DFT results

| compound | symmetry | case | functional | result | experimental value |
|---|---|---|---|---|---|
| stillwellite-type BO5PSr | - | - | r2SCAN meta-GGA | formation energy -2.90 eV/atom | - |
| orthorhombic InLi5Se4 | Pmmn, No. 59 | - | r2SCAN+rVV10 | binding energy of a hydrogen-like donor 74.0 meV; orbital radius of a hydrogen-like donor 11.7 Å; static permittivity that screens a point charge 8.5 | - |
| rhombohedral Mg2Ni9Pr (10-11) | R-3m, No. 166 | - | r2SCAN meta-GGA | work function 3.30 eV | - |
| BaIn2 | Imma | compare: elements | DFT (PBEsol) | volume in PBEsol 31.16 Å³ per atom; formation energy in PBEsol -0.545 eV per atom | - |
| tetragonal BeCo2 (107) | I4/mmm, No. 139 | - | r2SCAN meta-GGA | work function 4.51 eV | - |
| cubic Hg27OS26 (100) | F-43m, No. 216 | - | r2SCAN meta-GGA | surface energy 0.37 J/m2 | - |
| orthorhombic Rh2ScSn2 (113) | Pmmn, No. 59 | - | r2SCAN meta-GGA | surface energy 1.23 J/m2 | - |
| monoclinic CoIr2O24Sr7Ti6 | Cm, No. 8 | - | r2SCAN meta-GGA | bulk modulus 171 GPa | - |
| orthorhombic Al5Ge (010) | Cmmm, No. 65 | - | r2SCAN meta-GGA | work function 4.39 eV | - |
| orthorhombic AgTeY2 | Cmcm, No. 63 | - | r2SCAN meta-GGA | formation energy -0.92 eV/atom | - |
| orthorhombic AlB3CaO7 | Cmme, No. 67 | - | r2SCAN meta-GGA | electronic permittivity by r2SCAN 3.00 | - |
| tetragonal Hf3Sn | I4/mmm, No. 139 | - | BEEF-vdW | formation energy -0.21 eV/atom | - |
| monoclinic Cu4GeS4 | P21/c, No. 14 | - | HSE06 hybrid DFT | formation energy -0.38 eV/atom | - |
| orthorhombic B2C4Ca | Amm2, No. 38 | - | r2SCAN+rVV10 | bulk modulus 148 GPa | - |
| orthorhombic Cu3PS2Se2 | Pmn21, No. 31 | bismuth incorporated on the selenium sublattice (Bi(Se)) | r2SCAN, against HSE06's band edges | defect's donor level, below the conduction-band bottom 0.76 eV; defect's acceptor level, above the valence-band top 1.43 eV; defect's deepest level, from the nearer band edge 0.76 eV | - |
| hexagonal In9Sn2Tl | P6/mmm, No. 191 | - | r2SCAN+rVV10 | volume 26.5 Å³/atom | - |
| hexagonal Cu2LaMg | P63/mmc, No. 194 | - | r2SCAN meta-GGA | formation energy -0.15 eV/atom | - |
| tetragonal TaW8 (301) | I4/mmm, No. 139 | - | r2SCAN+rVV10 | surface energy 3.86 J/m2 | - |
| HfMoNi6 | Pmm2 | (001) surface, no spin | r2SCAN meta-GGA | surface energy 2.35 J/m2 | - |
| orthorhombic AlO5Ti2 (110) | Cmcm, No. 63 | - | r2SCAN meta-GGA | surface energy 0.92 J/m2 | - |
| hexagonal AgBiSr | P63/mmc, No. 194 | - | r2SCAN meta-GGA | adsorption energy of OOH by r2SCAN 2.00 eV | - |
| tetragonal AsBaBiZn (103) | I4/mmm, No. 139 | - | r2SCAN meta-GGA | surface energy 0.47 J/m2 | - |
| monoclinic AsIn3Te3 | Cm, No. 8 | carriers: both | HSE06 hybrid DFT | least vertical distance from the holes' band to the next, near its edge, in HSE06 0.44 eV | - |
| monoclinic BBrMg2N2 (110) | C2/c, No. 15 | - | r2SCAN meta-GGA | surface energy 0.67 J/m2 | - |
| orthorhombic B2Ba3N4 | P212121, No. 19 | - | r2SCAN+rVV10 | volume 19.1 Å³/atom | volume = 19.25 Å³/atom (diffraction) |
| monoclinic O5Te2 (001) | P21, No. 4 | - | band alignment in G0W0 (on r2SCAN's bands) | ionisation energy by G0W0 8.76 eV; electron affinity by G0W0 4.86 eV | - |
| PbTiTeO6 | P-31c | - | HSE06 hybrid DFT | computed band gap 2.65 eV | - |
| KW31 | Fm-3m | no spin | r2SCAN meta-GGA | formation energy 0.25 eV/atom | - |
| tetragonal Hf5MnZn4 (001) | P4/mmm, No. 123 | spin polarization neglected | r2SCAN meta-GGA | surface energy 1.75 J/m2 | - |
| cubic DyTl3 | Pm-3m, No. 221 | - | r2SCAN meta-GGA | bulk modulus 56 GPa | - |
| monoclinic HfTe3 | P21/m, No. 11 | - | r2SCAN+rVV10 | elongation of the equilibrium shape 2.14; flatness of the equilibrium shape 1.54; share of the equilibrium shape on its main form of face 41 %; mean surface energy of the equilibrium shape 0.33 J/m²; formation energy of a 5 nm particle -0.639 eV per atom; sphericity of the equilibrium shape 0.80 | - |
| tetragonal BiCuOSe | P4/nmm, No. 129 | - | HSE06 with spin-orbit coupling where it matters, averaged at 300 K, over all directions | mean hole mass in HSE06 0.77 mₑ | hole mass = 0.6 m_e (powder) |